Computed values

SevenNet-0 (machine-learned potential) run on mu-Mo6Co7 finished: cell volume per atom = 12.8 Å³/atom; vs experimental value: volume = 12.90 Å³/atom (diffraction)
DFT-PBEsol run on Ba2InBi5 (I4mm), -1.2% uniaxial strain along [110] finished: cell volume per atom = 32.2 Å³/atom
DFT-r2SCAN run on Ru3Co2Al5 (R-3m), at 6 GPa finished: cell volume per atom = 12.2 Å³/atom
MACE-MPA-0 (machine-learned potential) run on VRh6In (P4/mmm) finished: cell volume per atom = 14.6 Å³/atom
DFT-PBEsol run on Zn6N (P-31m) finished: cell volume per atom = 13.7 Å³/atom
DFT-r2SCAN run on Rh2NiAl4 (R-3m) finished: cell volume per atom = 14.1 Å³/atom
WC run on Cd2HgZnS4 (Pm), Pm order with 62% unlike pairs finished: cell volume per atom = 23.2 Å³/atom
DFT-PBEsol run on Cr3AlN2 (P6_3/mmc) finished: cell volume per atom = 9.9 Å³/atom
PET-OMat-S (machine-learned potential) run on scheelite-type barium tungstate (I4_1/a), -2.25% biaxial strain in the (001) plane finished: cell volume per atom = 17.3 Å³/atom
DFT-PBEsol run on GeSe2 (germanium diselenide) (P3_121) finished: cell volume per atom = 26.0 Å³/atom
HSEsol+SOC run on Sc4CdCu2Zn (R-3m), -1.5% biaxial strain in the (0001) plane finished: cell volume per atom = 18.0 Å³/atom
DFT-HSE06 run on rocksalt gallium(II) telluride (Fm-3m), at 6 GPa finished: cell volume per atom = 22.9 Å³/atom; vs experimental value: GaTe (C2/m) at ambient pressure: volume = 29.94 Å³/atom (diffraction)
DFT-PBEsol run on Y2Ni3ZnGe4 (P-4m2), at 4 GPa finished: cell volume per atom = 15.5 Å³/atom
r2SCAN+rVV10 run on SiSe3 (P2_1/m) finished: cell volume per atom = 25.1 Å³/atom
DFT-PBEsol run on HgZn4SeTe4 (Cm), at 3 GPa finished: cell volume per atom = 26.5 Å³/atom
EAM (force field) run on CoPdNi5 (Imm2) finished: cell volume per atom = 11.6 Å³/atom